La2ScAlO6 [R-3] (+1% biaxial strain in the (0001) plane) was studied in DFT-PBEsol, where its theoretical Eg^dir equals 4.322 eV. In experiments on unstrained GaN (zincblende, F-43m), the band gap is 3.23 eV (direct, modulated photoreflectance). Within HSE06@PBE, cubic gallium nitride (-1.5% uniaxial deformation along [111]) is found to have a theoretical Eg^dir of 2.747 eV. When AgBr (phase not stated) is measured, the smallest direct gap is 4.44 eV (4.2 K, exciton peak plus binding energy, optical absorption). Within GW (G0W0@PBE), rocksalt silver bromide [Fm3̄m] is found to have a theoretical Eg^dir of 3.691 eV. Zn₄SSe₂Te [P3m1] (under biaxial strain of +0.8% in the (0001) plane) was studied in HSE06@PBE, where its theoretical Eg^dir equals 1.230 eV. HfZr₂S₃Se₃ [P3m1] (-3% uniaxial deformation along [112̄0]) was studied in GW (G0W0@PBE), where its theoretical Eg^dir equals 1.776 eV. Mg2Zn2S3Se [Amm2] (+1% biaxial strain in the (100) plane) was studied in HSE06@PBE, where its theoretical Eg^dir equals 2.976 eV. In the lab, MgZn2O3 (alloy, P63mc) shows a band gap of 3.99 eV (film, optical transmission). Within SCAN, MgZn₂O₃ [Cm] (under biaxial strain of +2% in the (010) plane) is found to have a theoretical Eg^dir of 1.678 eV. YAlO3 [R3m] was studied in DFT-PBEsol, where its theoretical Eg^dir equals 3.929 eV.